Calculated properties

Compound & Space group & Case & Theory & Remark & Atomic volume [Å³ per atom] & experiment \\
\hline
LaRhF6 & R-3 & - & GGA-PBEsol & doubtful & 16 & - \\
monoclinic GaAl3N2As2 & No. 8 & - & r²SCAN & - & 16 & - \\
Pd2AgSn & Fm-3m & - & HSE & - & 17 & - \\
rhombohedral GeSb2Se2Te2 & No. 166 & -2% biaxial strain parallel to (10-10) & LDA & - & 26 & - \\
trigonal Rh2Ga2Ge & No. 164 & - & r2SCAN+D3(BJ)-ATM & - & 15 & - \\
Ni5SiP & P4/mmm & - & r²SCAN & - & 11 & - \\
orthorhombic Al5P2As2Sb & No. 44 & under 4 GPa pressure & GGA-PBEsol & - & 22 & - \\
trigonal WMo2Se2Te4 & No. 156 & -1% biaxial strain parallel to (0001) & LDA & - & 23 & - \\
rhombohedral Ba2AgCu & No. 160 & - & HSE & - & 40 & - \\
tetragonal BaAg3Ga & No. 107 & - & r2SCAN+D3(BJ) & - & 24 & - \\
RbVCl3 & P63/mmc & - & r²SCAN & not the ground state; doubtful: the run may have ended in a false, metastable or unconverged electronic or spin state & 25 & volume 25.77 Å³/atom (diffraction) \\
monoclinic In4Pb & No. 12 & - & SG4 & - & 26 & - \\